MACE-MPA-0 (machine-learned potential) run on orthorhombic Si2CN4 (Aea2) finished: cell volume per atom = 13.6 A^3/atom
DFT (PBEsol) run on hexagonal Fe3TlTe3 (P63/m) finished: cell volume per atom = 21.6 A^3/atom; vs experimental value: volume = 22.84 Å³/atom (diffraction)
r²SCAN+D3(BJ) run on I-aurous bromide (I41/amd) finished: cell volume per atom = 28.0 A^3/atom; vs experimental value: volume = 27.85 Å³/atom (diffraction)
PBE+D3(BJ) run on rhombohedral Sb4SeTe5 (R-3m), -2.25% biaxial strain in the (001) plane finished: cell volume per atom = 29.9 A^3/atom
DFT (PBE) run on Mg4S2SeTe (P3m1), -4.5% biaxial strain in the (0001) plane finished: cell volume per atom = 25.1 A^3/atom
PET-OMAD-S+D3(BJ) (machine-learned potential) run on trigonal CdZn3O4 (P3m1), +4.5% uniaxial strain along [0001] finished: cell volume per atom = 12.7 A^3/atom
r2SCAN meta-GGA run on CsLi2Sb (Fm-3m) finished: cell volume per atom = 28.5 A^3/atom
DFT (PBE) run on tetragonal Hf2Ir3Pt3B2 (P4mm) finished: cell volume per atom = 15.0 A^3/atom
PET-OMat-S (machine-learned potential) run on BaY2Zr (P-6m2) finished: cell volume per atom = 33.8 A^3/atom
WC run on tetragonal tungstic oxide (WO3) (P4/nmm) finished: cell volume per atom = 13.9 A^3/atom; vs experimental value: volume = 13.83 Å³/atom (diffraction)
MACE-MPA-0 (machine-learned potential) run on trigonal BaGaGeH (P3m1) finished: cell volume per atom = 21.6 A^3/atom
DFT (PBEsol) run on SnSiO4 (I41md) finished: cell volume per atom = 10.0 A^3/atom
PET-OMAD-S (machine-learned potential) run on ZrTa4C5 (R-3m), -1.5% biaxial strain in the (0001) plane finished: cell volume per atom = 11.1 A^3/atom
DFT-LDA run on tetragonal PbSnO2 (P4mm), +3.6% biaxial strain in the (001) plane finished: cell volume per atom = 18.0 A^3/atom
BLYP run on orthorhombic LiScSTe (Pmm2), -3% biaxial strain in the (001) plane finished: cell volume per atom = 23.2 A^3/atom
rigid-ion Morse (force field) run on GeSiO4 (P21), -3.6% biaxial strain in the (100) plane finished: cell volume per atom = 16.7 A^3/atom